First-principles data

We ran revTPSS on CuAl2-type Fe2B and found that its net magnetic moment μ is 1.27 Bohr magnetons per atom. In the lab, Fe2B (I4/mcm) shows a saturation moment per atom of 1.27 μB (extrapolated to 0 K).

When monoclinic Pb2KCl5 [P2_1/c] is calculated with revPBE, the average volume per atom is 36.3 Å^3/atom. In experiments on Pb2KCl5 (P21/c), the volume is 27.44 Å³/atom (diffraction).

When orthorhombic PdS2 [Pbca] is calculated with optB86b-vdW, the formation energy from the elements is -0.31 eV/atom. Experimentally, it has a formation enthalpy of -0.281 eV/atom (298 K).

When cubic Ag3Ba4Ge20 [Pm-3n] is calculated with HSE06+D3 (remark: perhaps far from converged in the k-mesh), the Debye temperature is 247 K. In the lab, Ag3Ba4Ge20 (Pm-3n) shows a Debye temperature of 240 K (type-I clathrate, diffraction, single-crystal XRD ADPs).